Crystal & Symmetry & System & Functional & Result & measured \\
\hline
Ca2YS3 & P-3m1 & +3% uniaxial strain along [0001] & PBEsol & lowest Γ-point phonon frequency excluding acoustic modes (imaginary reported as negative) 115.2 cm^-1 & - \\
Mn$_3$Nb$_2$V & P4/mmm & - & PBEsol & lowest Γ-point phonon frequency excluding acoustic modes (imaginary reported as negative) 101.1 cm^-1 & - \\
BaSrPt2Ga2 & P-3m1 & - & HSE06 & lowest Γ-point phonon frequency excluding acoustic modes (imaginary reported as negative) 46.74 cm^-1 & - \\
Ir$_2$VTaO$_8$ & Immm & +1% (001) biaxial strain, out-of-plane dimension fixed & PET-OMat-S (machine-learned potential) & lowest Γ-point phonon frequency excluding acoustic modes (imaginary reported as negative) 108.7 cm^-1 & - \\
corundum-type gallium(III) oxide & - & - & r2SCAN & lowest Γ-point phonon frequency excluding acoustic modes (imaginary reported as negative) 157.7 cm^-1; one-third of the trace of the high-frequency dielectric tensor 4.005; isotropically averaged refractive index n(λ → ∞) 2.001; birefringence (n$_e$ − n$_o$) -0.030 & electronic permittivity 3.69 (α, corundum); Ga2O3 (R-3c): refractive index 2.01 (film, 269 nm, at 633 nm, spectroscopic ellipsometry) \\
ScGaN2 & P3m1 & -4.5% uniaxial strain along [1-100] & r2SCAN & lowest Γ-point phonon frequency excluding acoustic modes (imaginary reported as negative) 137.5 cm^-1 & - \\
TaLuN$_2$O & Pmc2$_1$ & keeping the LaTaN$_2$O lattice & PBEsol & lowest Γ-point phonon frequency excluding acoustic modes (imaginary reported as negative) 51.72 cm^-1 & - \\
SnCdCu$_2$STe$_3$ & Cm & 1 GPa & MACE-MPA-0 (machine-learned potential) & lowest Γ-point phonon frequency excluding acoustic modes (imaginary reported as negative) 43.72 cm^-1 & - \\